DFT results

| formula | space group | system | method | remark | result | measured |
|---|---|---|---|---|---|---|
| beta-silicon carbide | - | - | hybrid DFT (HSE06) | - | calculated widest gap near the Fermi level 2.255 eV; calculated gap between filled and empty levels 2.255 eV | band gap 2.3 eV |
| wolframite indium niobate | - | Ag on the In site, 25% Ag | hybrid DFT (HSE06) | doubtful: the cells may differ in a second way, such as a distortion that only some of them made, so their differences needn't come from the stated change | calculated widest gap near the Fermi level 2.403 eV; calculated gap between filled and empty levels 1.613 eV | - |
| Sc2TaNbO8 | C2 | N substituting for O (site 4 of 4), 1 in 32 | hybrid DFT (HSE06) | - | calculated widest gap near the Fermi level 2.716 eV; calculated gap between filled and empty levels 2.716 eV; net spin moment of the cell 1 μB; largest spin moment on one atom 0.652 μB | - |
| KFrCl2 | R-3m | Rb on the K site, 1 in 7 | hybrid DFT (HSE06) | - | calculated widest gap near the Fermi level 5.778 eV; calculated gap between filled and empty levels 5.778 eV | - |
| spinel Al5LiO8 | - | neutral native O interstitial, 56-atom cell | DFT-LDA | - | calculated widest gap near the Fermi level 4.408 eV; calculated gap between filled and empty levels 4.408 eV | - |
| ordered In0.875Ga0.125P | Fmm2 | Pb on the In site (site 1 of 3), 1 in 14 | DFT (PBEsol) | - | calculated widest gap near the Fermi level 0.242 eV; calculated gap between filled and empty levels 0.000 eV | - |
| AgSc5Se8 | I-4m2 | - | r²SCAN-L | - | calculated widest gap near the Fermi level 1.365 eV; calculated gap between filled and empty levels 1.365 eV | - |
| Cd6SSe3Te2 | Pm | - | hybrid DFT (HSE06) | - | calculated widest gap near the Fermi level 0.909 eV; calculated gap between filled and empty levels 0.909 eV | - |
| HgZn7S8 | Cm | neutral Hg-on-Zn antisite (site 1 of 7), 32-atom cell | hybrid DFT (HSE06) | - | calculated widest gap near the Fermi level 2.484 eV; calculated gap between filled and empty levels 2.484 eV | - |
| B4PAs2Sb | R3m | neutral As-site vacancy (site 1 of 2), 32-atom cell | HSEsol | doubtful: the cell, or its vacuum, may be too small for this result | calculated widest gap near the Fermi level 1.355 eV; calculated gap between filled and empty levels 1.355 eV; largest spin moment on one atom 0.341 μB | - |
| Cs2Sr2AsBi | P4mm | - | hybrid DFT (HSE06) | - | calculated widest gap near the Fermi level 1.445 eV; calculated gap between filled and empty levels 1.445 eV | - |
| InSc2Y3N6 | Cm | - | AK13 | - | calculated widest gap near the Fermi level 1.349 eV; calculated gap between filled and empty levels 1.349 eV | - |
| Ag2B2S3Se | C2 | As on the S site (site 2 of 2), 1 in 12 | DFT-LDA | - | calculated widest gap near the Fermi level 1.365 eV; calculated gap between filled and empty levels 0.000 eV | - |
| KNaGdTaO5 | P4/nmm | Cl substituting for O (6-fold site), 1 in 20 | r²SCAN0 | doubtful | calculated widest gap near the Fermi level 2.805 eV | - |
| indium germanate | I41/amd | Bi on the In site, 1 in 8 | DSH | - | calculated widest gap near the Fermi level 3.619 eV; calculated gap between filled and empty levels 3.619 eV | undoped In2Ge2O7 (C2/m): band gap 4.43 eV |
| Mg2SiO4 | I-42d | - | DFT (r2SCAN) | - | calculated widest gap near the Fermi level 5.343 eV; calculated gap between filled and empty levels 5.343 eV | Mg2SiO4 (forsterite, Pnma): optical gap 7.5 eV (single crystal, onset of absorption, possibly excitonic, band gap may be higher, optical transmission) |
| Al5InAs6 | P1 | neutral interstitial O atom, 36-atom cell | TASK | - | calculated widest gap near the Fermi level 2.479 eV; calculated gap between filled and empty levels 2.479 eV | - |
| MgSnO2 | Fmm2 | Na substituting for Mg (site 1 of 2), 8.33% Na | HSE06+D3(BJ) | - | calculated widest gap near the Fermi level 3.564 eV; calculated gap between filled and empty levels 0.000 eV | - |
| silicon dioxide | P6322 | Cu on the Si site, 1 in 12 | GW (G0W0 from r²SCAN) | - | calculated widest gap near the Fermi level 4.014 eV; calculated gap between filled and empty levels 2.779 eV | undoped SiO2 (amorphous, fused silica): band gap 8.7 eV |
| PbTi2Ba3O9 | Amm2 | neutral Ba-site vacancy (site 1 of 2), 30-atom cell | hybrid DFT (HSE06) | doubtful: the run may have ended in a false, metastable or unconverged electronic or spin state | calculated widest gap near the Fermi level 1.129 eV; calculated gap between filled and empty levels 0.000 eV; net spin moment of the cell 0.500 μB; largest spin moment on one atom 0.220 μB | - |
| Ca2ScBiO6 | P21/c | Sb substituting for Bi, 1 in 4 | DFT (PBEsol) | - | calculated widest gap near the Fermi level 2.229 eV; calculated gap between filled and empty levels 2.229 eV | - |
| KNaC2 | Pnma | Cs substituting for K, 1 in 8 | hybrid DFT (HSE06) | - | calculated widest gap near the Fermi level 5.301 eV; calculated gap between filled and empty levels 5.301 eV | - |
| Rb2PdF2Cl2 | Pmm2 | - | rVV10 | doubtful | calculated widest gap near the Fermi level 1.428 eV | - |
| Sc2Mn2O7 | Fd-3m | Cr substituting for Mn, 1 in 8 | r²SCANh | - | calculated widest gap near the Fermi level 1.825 eV; calculated gap between filled and empty levels 1.825 eV; net spin moment of the cell 23 μB; largest spin moment on one atom 2.735 μB | - |